Calculated properties

Fe3Co2 (C2/m), +2% biaxial strain in the (010) plane, other dimensions held
functional: PET-OMat-S (machine-learned potential)
energy relative to the unstrained cell: 10.89 meV/atom
mean in-plane stress, positive in tension: 7.340 GPa

S (R-3m)
functional: PBE+D3(BJ)
density of states within about 0.2 eV of the Fermi level: 0.441 states/eV per atom
mean Fermi velocity: 14.96 10⁵ m/s
energy relative to the Pm-3m structure: -3.29 meV/atom

Hg2Cd2S3Se (P3m1, no. 156)
functional: Stillinger-Weber (force field)
elastic constant C44: 26.75 GPa
Poisson's ratio (Hill average): 0.289
longitudinal speed of sound in a polycrystal: 3.947 km/s
transverse speed of sound in a polycrystal: 2.151 km/s
elastic Debye temperature: 242.1 K

GeSi7C8 (Pm, no. 6)
functional: HSE06@PBE
calculated smallest direct gap: 3.096 eV

NiAs-type CrTe
functional: DFT-LDA
density of states within about 0.2 eV of the Fermi level: 0.711 states/eV per atom
mean Fermi velocity: 3.681 10⁵ m/s
spin polarisation near the Fermi level: 44.64 %
largest spin moment on one atom: 3.623 μB
experiment: ordered moment = 2.45 μB (NiAs type, for Cr)

HfZrSi2O8 (C222, no. 21), +1% uniaxial strain along [100]
functional: DFT-LDA
volume: 11.1 Å³/atom

Li2TaSbO6 (R3, no. 146), -1.2% biaxial strain in the (11-20) plane
functional: GGA-PBEsol
remark: doubtful
hole mass (harmonic mean over directions): 1.964 m_e

ScAlP2 (P3m1, no. 156), at 4 GPa
functional: HSEsol
calculated smallest direct gap: 2.597 eV

Sc7YN8 (C2/m, no. 12)
functional: PET-OMat-S (machine-learned potential)
formation energy: -1.92 eV/atom

Ir2CoNi5Si8 (Pm, no. 6), +2% uniaxial strain along [010]
functional: GGA-PBE
volume: 12.9 Å³/atom

CuAlSe2 (R-3m, no. 166)
functional: PBE+D3(BJ)
remark: doubtful
hole mass (harmonic mean over directions): 0.567 m_e

MnGa4 (Im-3m, no. 229), +3.6% biaxial strain in the (001) plane
functional: GGA-PBE
calculated band gap: 0.00 eV
experiment: unstrained MnGa4 (Im-3m): band gap = 0 eV (a metal, no gap)